First-principles data

- Mo2NbGe6 (space group C222): PET-OMat-S (machine-learned potential) shear modulus (Hill average) 94.31 GPa, Young's modulus (Hill average) 233.6 GPa, Poisson's ratio (Hill average) 0.238, longitudinal speed of sound in a polycrystal 5.712 km/s, transverse speed of sound in a polycrystal 3.348 km/s, elastic Debye temperature 440.4 K
- Ba3SiS (space group Pm-3m, #221): DFT-PBEsol theoretical band gap 0.0 eV
- zirconium carbosulfide MAX phase: DFT-r2SCAN lattice constant a 3.429 Å, lattice constant c 12.20 Å, density 6.059 g/cm³, mean distance to the nearest neighbour 2.418 Å, shortest distance from C to its first shell of neighbours 2.326 Å, longest distance from C to its first shell of neighbours 2.326 Å; vs lab value: a = 3.4, c = 12.13 Å (MAX phase), density = 6.2 g/cm³
- ordered Sc0.5Ga0.5N (space group P3m1, #156), at a pressure of 5 GPa: HSEsol theoretical smallest direct gap 3.627 eV
- cubic boron nitride, -1.5% [111] uniaxial strain: GFN1-xTB (tight binding) volume 6 Å³ per atom; vs lab value: unstrained BN (F-43m): volume = 5.91 Å³/atom (diffraction)
- WMoS4, sheet, +1% biaxial strain in its plane: PBE0@PBE theoretical smallest direct gap 2.857 eV
- rock-salt strontium oxide (space group Fm-3m, #225): DFT-PBE volume 18 Å³ per atom; vs lab value: volume = 17.18 Å³/atom (diffraction)
- TiTlAlAs2 (space group P-4m2, #115): PET-OMat-S (machine-learned potential) formation energy -0.2 eV per atom